DFT results

Na2MgGeO4 [#7] by r²SCAN => elastic modulus c46 -0.2 GPa
Ra2SrSc2O6 [I4/mmm] by r²SCAN shifted to the HSE06 gap => static refractive index n(0) 1.96, electronic contribution to the dielectric constant 3.83, 589 nm refractive index 1.99, long-wavelength birefringence 0.020, Δn(589 nm) 0.024, V-number 36
BaCaNiZn [#160] by r²SCAN+rVV10 => L* value 82, colour parameter a* 0.00, CIELAB b* 7, C* (CIELAB color) 7
RbCuSb2Cl8 [#2] by r²SCAN+rVV10 => n(Sb 5p) per atom summed over filled states 2.0, n(Cl 3p) per atom summed over filled states 5.5, occupied Cl 3p band center relative to the valence band maximum -3.44 eV
CsAg2AuTe2 [#12] by r²SCAN+rVV10 => n(Te 5s) per atom summed over filled states 1.8, occupied Te 5s band center relative to the valence band maximum -11.45 eV, n(Te 5p) per atom summed over filled states 4.8, occupied Te 5p band center relative to the valence band maximum -2.68 eV
PdPt2Cu [#166] by r²SCAN => palladium site moment 0.38 μB, platinum site moment 0.14 μB, copper site moment 0.06 μB
CaLaMgIn [#216] by r²SCAN => average volume of calcium atoms by Bader partitioning 16.2 Å³, average volume of lanthanum atoms by Bader partitioning 29.7 Å³, average volume of magnesium atoms by Bader partitioning 28.4 Å³, average volume of indium atoms by Bader partitioning 46.0 Å³
Hf3TiIr12 [P4/mmm] by r²SCAN => Hf 5d projected DOS at the Fermi level (states/eV per Hf atom) 0.26, Ti 3d projected DOS at the Fermi level (states/eV per Ti atom) 0.41, Ir 5d projected DOS at the Fermi level (states/eV per Ir atom) 0.67
Mg4Cu2Zn [R-3m] by r²SCAN => ε2 at 0.5 eV excluding the intraband (Drude) term 73, ε2 at 0.75 eV excluding the intraband (Drude) term 52, ε2 at 1 eV excluding the intraband (Drude) term 44, ε2 at 1.25 eV excluding the intraband (Drude) term 29, ε2 at 1.5 eV excluding the intraband (Drude) term 21, ε2 at 2 eV excluding the intraband (Drude) term 26
ZrCo4Al [#216] by r²SCAN => Fermi-level density of states 1.18 per eV per atom
LaNi2Zn3 [#191] by r²SCAN => n(Zn 3d) per atom summed over filled states 10, Zn 3d-band center vs. EF (occupied states) -7.42 eV
Mg2Ni [#139] by r²SCAN => V/N 16 Å³/atom [measured: Mg2Ni (P6222): volume 17.25 Å³/atom (diffraction)]
BaCa2PdO5 [#71] by r²SCAN => ε2 at 0.5 eV excluding the intraband (Drude) term 0.03, ε2 at 0.75 eV excluding the intraband (Drude) term 0.73, ε2 at 1 eV excluding the intraband (Drude) term 0.67, ε2 at 1.25 eV excluding the intraband (Drude) term 1.6, ε2 at 1.5 eV excluding the intraband (Drude) term 5.8, ε2 at 2 eV excluding the intraband (Drude) term 1.2
perovskite TlNiO3 by r²SCAN+U => electron effective mass at 16° from the normal to the ab plane 0.44 m0, electron m* (∥ b) 0.86 m0, me* (16° from [100]) 1.8 m0
Pt3Si [#11] by r²SCAN => shortest Pt–Si bond length 2.43 angstrom
Sr4Pd3Ge [#25] by r²SCAN => elastic modulus c44 19.7 GPa, elastic modulus c55 21.2 GPa, elastic modulus c66 17.4 GPa
La4RuZn [#216] by r²SCAN => Fermi-level density of states 1.00 per eV per atom
Li2PbVCl6 [#146] by r²SCAN+U shifted to the HSE06 gap => photon energy hν at the 1 per micron onset of direct absorption 3.90 eV, calculated E_onset − Eg 0.13 eV, photon energy hν at the 10 per micron onset of direct absorption 4.33 eV, α_direct at λ = 589 nm 0.00 per μm, ideal PCE at 0.5 μm absorber thickness (direct transitions only) 0.1 %
Fe2Ti3V(PO4)6 [#1] by HSE => calculated direct gap Eg^dir 1.58 eV
C15H17FeI2N2O3 [#2] by r²SCAN+rVV10 => average volume of nitrogen atoms by Bader partitioning 11.2 Å³, average volume of hydrogen atoms by Bader partitioning 6.6 Å³, average volume of iron atoms by Bader partitioning 8.0 Å³, average volume of carbon atoms by Bader partitioning 10.0 Å³, average volume of oxygen atoms by Bader partitioning 13.9 Å³, average volume of iodine atoms by Bader partitioning 45.8 Å³
α-LiUO2(PO4) by r²SCAN => elastic modulus c24 -21.2 GPa, elastic modulus c25 3.5 GPa, elastic modulus c26 4.1 GPa, elastic modulus c34 -20.7 GPa, elastic modulus c35 12.8 GPa, elastic modulus c36 3.7 GPa
SrSi [#63] by r²SCAN => bulk modulus 45 GPa
YZnSbO [#129] by HSE => calculated band-gap energy 0.8 eV
Sr5Rh [#51] by r²SCAN => n(Rh 4d) per atom summed over filled states 9.1, Rh 4d-band center vs. EF (occupied states) -1.55 eV